formula & space group & system & measured & functional & remark & result \\
\hline
O5 Sb1 Ta1 & Cmcm & 1.5 GPa & - & PBE & - & lattice parameter a 7.491 Å; unit cell dimension b 9.204 Å; cell length c 7.487 Å; volumetric mass density 4.924 g/cm³; mean NN distance 1.900 Å; shortest Sb–neighbor distance in the first coordination shell 1.882 Å \\
Li$_4$CuCoO$_4$ (lithium copper cobalt oxide) & P2/m & - & - & MACE-MPA-0 (machine-learned potential) & - & atomic volume 9.7 Å³/atom \\
ordered Hf$_{0.2}$Zr$_{0.8}$O$_2$ & I4/m & - & - & PBE & - & bulk modulus B$_0$ 238 GPa \\
NbTi$_3$O$_8$ (niobium titanium oxide) & C2/m & +1.5% biaxial strain parallel to (001) & - & PBE & - & net magnetic moment μ 0.06 Bohr magnetons per atom \\
ordered W$_{0.5}$Mo$_{0.5}$SSe & P$\bar{6}$m2 & +2% uniaxial strain parallel to [1$\bar{1}$00] & - & r2SCAN+rVV10 & without LO-TO splitting & highest phonon wavenumber at q = 0 (without LO–TO splitting) 424 cm^-1 \\
Hf1 K1 La1 O6 Sn1 & P4mm & +3.6% biaxial strain parallel to (001) & - & PBEsol & - & strain along the (001) plane normal -1.772 % \\
ordered Si$_{0.5}$Ge$_{0.5}$ & Imm2 & -0.5% biaxial strain parallel to (010) & - & r2SCAN & - & electron effective mass 0.26 m_0 \\
hexagonal-diamond Ge & P63/mmc & -2.25% uniaxial strain along [11-20] & - & GFN1-xTB (tight binding) & - & strain energy per atom 3.843 meV atom⁻¹; uniaxial stress (tension positive) -2.299 GPa \\
tausonite (strontium titanate) & - & - & smallest direct gap = 3.77 eV (cubic perovskite, single crystal, 300 K, spectroscopic ellipsometry) & PW91 & - & calculated direct band gap 2.183 eV \\
ordered CuTe$_{0.5}$Se$_{0.5}$ & P$\bar{6}$m2 & -2% biaxial strain parallel to (0001) & - & MS2 & - & atomic volume 17.8 Å³/atom \\
VW7N8 & P3m1 & +1.5% uniaxial strain along [0001] & - & PET-MAD-S 1.6 (machine-learned potential) & - & strain energy per atom 3.268 meV atom⁻¹; uniaxial stress (tension positive) 7.213 GPa \\
tetragonal barium peroxide & I4/mmm & - & - & GW (G0W0 from PBEsol) & - & calculated direct band gap 3.987 eV \\
B2 In1 N3 & Cmc2$_1$ & -0.75% biaxial strain parallel to (100) & - & r2SCAN & - & strain energy per atom 2.135 meV atom⁻¹; avg. in-plane stress (+ = tension) -5.623 GPa \\
Ge2SeTe & R-3m & - & - & SevenNet-l3i5 (machine-learned potential) & - & atomic volume 25.0 Å³/atom \\
NbW2ReS8 & Pmm2 & uniaxial strain ε = +0.8% along [001] & - & GFN1-xTB (tight binding) & doubtful: it relaxed to a cell whose proportions differ from the given one's by over 8% & electron effective mass 2.07 m_0 \\
ordered Mg$_{0.25}$Cd$_{0.25}$Zn$_{0.5}$O & P3m1 & - & - & PBE0@PBE & - & calculated energy band gap 2.78 eV \\
wurtzite InSb & P63mc & +3.6% biaxial strain in the (11-20) plane & InSb (P63mc): a = 4.571, c = 7.522 Å (nanostructure, X-ray diffraction); unstrained InSb (F-43m): density = 5.8 g/cm³ & PBE & - & cell length c 7.946 Å; volumetric mass density 5.179 g/cm³; mean NN distance 2.889 Å; shortest Sb–neighbor distance in the first coordination shell 2.889 Å; largest Sb–ligand distance in the first coordination shell 2.946 Å; strain along the (11$\bar{2}$0) plane normal -2.072 % \\
LaO8ScTa2 & P2, #3 & - & - & PBEsol & doubtful: it includes the strain energy of another functional's geometry & E$_{form}$ -3.20 eV atom⁻¹ \\
Y$_2$GeO$_5$ (yttrium oxyorthogermanate) & C2/c & +2.4% biaxial strain parallel to (100) & - & mBJ & - & calculated direct band gap 6.459 eV \\
Zr$_2$Sn$_3$Se$_{10}$ (zirconium tin selenide) & C2/m & +2% biaxial strain parallel to (100) & - & PBE+D3(BJ) & - & calculated energy band gap 0.00 eV \\
Li-Pd-Ga compound LiPdGa$_2$ & Fm$\bar{3}$m & - & volume = 13.87 Å³/atom (diffraction) & PBEsol & - & atomic volume 14.1 Å³/atom \\
SnZrTi$_2$O$_8$ (tin zirconium titanium oxide) & P$\bar{4}$m2 & - & - & PBEsol & - & E$_{form}$ -2.79 eV atom⁻¹ \\
PtIr2Al6 & Pmmm & - & - & PBEsol & - & largest Pt–ligand distance in the first coordination shell 2.805 Å \\
Br2 Cl1 In3 & P$\bar{6}$m2 & - & - & PBEsol & doubtful & electron effective mass 0.18 m_0 \\